First-principles data

Formula	Space group	System	Functional	Remark	Computed band gap [eV]	experiment
BiSbTe3	R3m	ultrathin sheet, 1 monolayer	HSE06+D3(BJ)	-	1.22	-
rock-salt HfC	Fm-3m	(001) surface, 9.2 Å film	DFT-PBE	-	0.00	-
Si3As3N	P63/m	(0001) surface plane, 9.6-Å-thick slab	PBEsol+D3(BJ)	-	1.13	-
Sc2In	P63/mmc	(10-10) surface plane, 4.3-Å-thick slab	DFT-PBEsol	-	0.00	-
zirconium disulfide (ZrS2)	P63/mmc	ultrathin sheet, 2L	vdW-DF	-	0.80	bulk ZrS2 (1T octahedral layered, P-3m1): band gap = 1.68 eV
NaBi	P4/mmm	(110) surface, 7.2 Å film	AM05	-	0.00	bulk NaBi (L1_0, P4/mmm): band gap = 0 eV (a metal, no gap)
CrMoCN	P-6m2	(11-20) surface plane, 6.9-Å-thick slab	DFT-PBE	doubtful	0.00	-
rutile magnesium fluoride	P42/mnm	-	GLLB-SC	-	12.46	band gap = 12.4 eV (reflectance)